DFT results

Li11NiV3O10F5 (C2) by r2SCAN+U -> calculated minimum direct energy gap 1.36 eV
OsMo2Te4 (P-1) by HSE -> calculated minimum direct energy gap 0.90 eV
ordered PbSe0.5S0.5 (R-3m) by HSE -> calculated minimum direct energy gap 0.82 eV, theoretical density 7.78 g/cm^3, signed distance to the hull of all other phases (positive above) 5 meV atom⁻¹; vs experiment: PbSe0.5S0.5 (alloy, Fm-3m): band gap 0.33 eV (300 K)
AgBS2 (I-42d) by HSE -> calculated minimum direct energy gap 3.14 eV
Ta2Bi4PbO11Te (Ima2) by HSE -> calculated minimum direct energy gap 1.95 eV
cadmium gallium tin antimonide CdGa2SnSb4 (I-4) by HSE -> calculated minimum direct energy gap 0.24 eV
ordered Ga0.6Al0.4As (C2) by HSEsol -> calculated minimum direct energy gap 2.02 eV, calculated energy gap including spin-orbit interaction 1.84 eV, theoretical density 4.73 g/cm^3, signed distance to the hull of all other phases (positive above) 4 meV atom⁻¹; vs experiment: Ga0.6Al0.4As (alloy, F-43m): band gap 1.92 eV (film, 296 K, band-edge photoluminescence peak energy, composition by AES)
NOF3 (P-3m1) by HSE -> calculated minimum direct energy gap 7.47 eV
2H-tin disulfide by HSE -> calculated minimum direct energy gap 2.74 eV, calculated energy gap including spin-orbit interaction 2.32 eV; vs experiment: smallest direct gap 2.88 eV (optical measurement), band gap 2.2 eV (CdI2 type, berndtite)
RbDyP2O7 (P21/c) by HSE (remark: 4f levels left out) -> calculated minimum direct energy gap 6.90 eV, calculated energy gap including spin-orbit interaction 6.84 eV
sodium niobium oxide NaNbO2 (P6_3/mmc) by HSE -> calculated minimum direct energy gap 2.45 eV, calculated energy gap including spin-orbit interaction 2.26 eV, theoretical density 5.68 g/cm^3, signed distance to the hull of all other phases (positive above) -83 meV atom⁻¹
WMoSe2S2 (Pm) by HSE -> calculated minimum direct energy gap 1.98 eV; vs experiment: WMoSe2S2 (alloy, P63/mmc): optical gap 1.74 eV (nanostructure, UV-Vis absorbance)